Calculated properties

1. In3Ga2Al3N8 (P3m1): HSE06@PBE calculated VBM–CBM gap 1.53 eV
2. cubic Ge1 W1 (P213, #198): DFT-PBEsol atomic volume 15.2 Å³/atom
3. ReMoS4, sheet, -0.8% uniaxial strain in its plane, at right angles to a shortest lattice vector: PBE+rVV10L work function 4.47 eV
4. cubic PbTiO3 (Pm-3m), started as Pm-3m: DFT-PBE E_form -2.25 eV/atom [measured: PbTiO3 (distorted CaTiO3 type, P4mm): formation enthalpy -286.5 kcal/mol (298 K)]
5. orthorhombic Si2 Ti1 Zr1 (Pmc21, #26): DFT-PBE DOS near EF (about ±0.2 eV) 0.291 states/eV per atom
6. orthorhombic BaF2 (Pnma): SevenNet-l3i5 (machine-learned potential) atomic volume 18.8 Å³/atom [measured: BaF2 (Fm-3m): volume 19.86 Å³/atom (diffraction)]
7. rhombohedral Ag1 In2 (R3m, #160), at 2 GPa: DFT-PBE atomic volume 22.8 Å³/atom [measured: Ag1 In2 (I4/mcm) at ambient pressure: volume 22.17 Å³/atom (diffraction)]
8. tetragonal Bi1 Fe1 O6 Pb2 (P4/mmm, #123): PET-OMat-S (machine-learned potential) atomic volume 14.3 Å³/atom
9. zinc-blende ZnS (F-43m), -2.4% uniaxial strain along [110], other dimensions held: DFT-PBE lowest ω_opt(Γ) (< 0 if imaginary) 270.0 cm^-1, relative permittivity εr (electronic contribution, averaged over directions) 5.990, polarization-averaged long-wavelength refractive index 2.447 [measured: unstrained ZnS (sphalerite, F-43m): refractive index 2.368 (visible); unstrained ZnS (zincblende, F-43m): electronic permittivity 5]
10. GaAlN2 (P3m1): DFT-PBE atomic volume 11.2 Å³/atom
11. Zn6STe5 (Cm): PW91 (remark: doubtful: it includes the strain energy of another functional's geometry) E_form -0.49 eV/atom
12. orthorhombic Nb1 Si2 Ti1 (Immm, #71), -2.4% uniaxial strain along [010]: DFT-PBEsol atomic volume 14.7 Å³/atom
13. cubic Laves phase ZrMo2, +1.6% biaxial strain in the (001) plane: PET-OMat-S (machine-learned potential) atomic volume 18.6 Å³/atom [measured: unstrained ZrMo2 (Fd-3m): volume 18.36 Å³/atom (diffraction)]
14. tetragonal Cd1 O2 Zn1 (P-4m2, #115), +0.5% biaxial strain in the (100) plane: DFT-PBE c-axis lattice parameter 4.993 Å, volumetric mass density 5.952 g/cm^3, mean nearest-neighbour (NN) spacing 2.072 Å, distance from cadmium to the closest atom in its first coordination shell 2.224 Å, longest center-to-vertex distance in the Cd coordination polyhedron 2.225 Å, out-of-plane strain normal to (100) -0.518 %
15. hexagonal Ag1 Sb3 Zr5 (P63/mcm, #193), +0.8% uniaxial strain along [11-20]: DFT-PBE DOS near EF (about ±0.4 eV) 0.662 states/eV per atom, strain energy per atom 0.709 meV atom⁻¹, axial stress under uniaxial loading (tensile positive) 1.345 GPa
16. trigonal Mo4 S1 Se7 (P3m1, #156), -1% biaxial strain in the (0001) plane: rev-vdW-DF2 electron effective mass 0.59 m_e
17. orthorhombic Ge1 O4 Ti1 (Cmmm, #65): DFT (r2SCAN) hole effective mass (harmonic mean over directions) 1.663 m_e
18. NaLiClBr (R3m): DFT-PBE polycrystalline shear modulus in the Voigt-Reuss-Hill approximation 11.31 GPa, Hill-averaged Young's modulus 29.42 GPa, stiffness matrix element C11 38.24 GPa, stiffness matrix element C12 19.75 GPa, stiffness matrix element C13 14.67 GPa
19. rhombohedral Mg3 Pb5 S7 Se1 (R3m, #160), -0.8% biaxial strain in the (0001) plane: DFT (r2SCAN) strain energy per atom 1.035 meV atom⁻¹, half-trace of the in-plane stress tensor (compression negative) -0.832 GPa
20. rhombohedral Hf1 Si2 V1 (R-3m, #166): TPSS DOS near EF (about ±0.2 eV) 0.830 states/eV per atom, mean Fermi velocity ⟨vF⟩ 2.718 10⁵ m/s
21. monoclinic Ga3 S1 Se2 (Cm, #8): PBE+D3(BJ) electron effective mass 0.14 m_e
22. monoclinic Ge2 S1 Te1 (Cm, #8), -2% biaxial strain in the (100) plane: DFT-PBE (remark: doubtful) electron effective mass 0.19 m_e
23. H2ZnSO5 (P-1), -1.2% biaxial strain in the (100) plane: mBJ (remark: doubtful: the differences between the cells may be largely numerical noise or rounding) electron effective mass 0.57 m_e
24. tetragonal Nb2 Se6 Zn1 (P42/mnm, #136): PET-OMat-S (machine-learned potential) lowest ω_opt(Γ) (< 0 if imaginary) -38.82 cm^-1